Simulation summary

compound & space group & case & experiment & theory & remark & result \\
\hline
AgCuSO4 & I-4 & - & - & HSEsol & - & calculated E$_g$ (direct) 2.568 eV; median optical excitation energy 11.54 eV \\
Sc-Ir-Pd compound Sc$_4$Ir$_3$Pd & Cmmm & - & - & GGA-PBEsol & - & electronic DOS in a window of about ±0.2 eV centered on the Fermi energy 0.360 states/eV per atom \\
La-Mn-Zn-Sn compound La$_2$Mn$_3$ZnSn$_4$ & P-4m2 & - & - & GGA-PBEsol & not the ground state & cell volume per atom 22.3 Å³/atom \\
Ta-Zr-W compound Ta$_4$Zr$_3$W & P4/mmm & - & - & PET-OMAD-S (machine-learned potential) & - & lowest zone-centre optic mode frequency (negative when imaginary) 40.96 cm^-1 \\
Sc-Zr-Li compound Sc$_4$ZrLi$_5$ & P4/mmm & - & - & BEEF-vdW & - & E$_f$ 0.23 eV per atom \\
Al$_4$Te$_3$Se$_3$ & Cm & - & - & HSE & - & calculated density 3.954 g/cm³; mean nearest-neighbour (NN) spacing 2.473 Å; a-axis length 13.06 Å; b 7.423 Å; lattice parameter c 7.420 Å; interaxial angle β in the conventional cell 121.8 deg \\
Ni-Sn-Al compound Ni$_7$SnAl$_4$ & P-3m1 & - & - & r²SCAN & without LO-TO splitting & highest phonon wavenumber at q = 0 (without LO–TO splitting) 393 cm^-1 \\
Ti-Pd-Au-Zn compound Ti$_8$PdAuZn$_2$ & I4/mmm & - & - & HSE & - & calculated band-gap energy 0.00 eV \\
La$_8$As$_2$Te$_4$SeS & C2/m & - & - & r²SCAN & - & incompressibility 64 GPa \\
Y-Ag-In compound Y$_2$Ag$_4$In$_3$ & P-3m1 & - & - & HSE & doubtful: it includes the strain energy of another functional's geometry & E$_f$ -0.35 eV per atom \\
C$_6$H$_8$N$_{10}$O$_{10}$ & P-1 & at 3 GPa & - & HSE06+D3 & - & calculated band-gap energy 3.37 eV \\
Cd3Hg2SeTe4 & R3m & - & - & Stillinger-Weber (force field) & - & G$_{Hill}$ 18.93 GPa; isotropic Young's modulus in the Voigt–Reuss–Hill (VRH) scheme 49.73 GPa; elastic stiffness constant C$_{11}$ 71.93 GPa; elastic stiffness constant C$_{12}$ 31.77 GPa; elastic stiffness constant C$_{13}$ 29.51 GPa; elastic stiffness constant C$_{33}$ 74.72 GPa \\
Ta-Co compound TaCo$_2$ & Fd-3m & - & volume 12.59 Å³/atom (diffraction) & optB86b-vdW & - & cell volume per atom 12.4 Å³/atom \\
uranium cobalt silicide U$_2$Co$_3$Si & P6$_3$/mmc & +3.6% biaxial strain in the (0001) plane, other dimensions held & - & MACE-MPA-0 (machine-learned potential) & - & energy relative to the unstrained structure 42.55 meV atom⁻¹; half-trace of the in-plane stress tensor (compression negative) 11.83 GPa \\
barium strontium oxide BaSr$_3$O$_3$ & Imm2 & +1% biaxial strain in the (001) plane, other dimensions held & - & BEEF-vdW & - & calculated E$_g$ (direct) 0.355 eV \\
Mn-Al-In compound Mn$_2$AlIn & P4/mmm & - & - & HSE & - & calculated band-gap energy 0.00 eV \\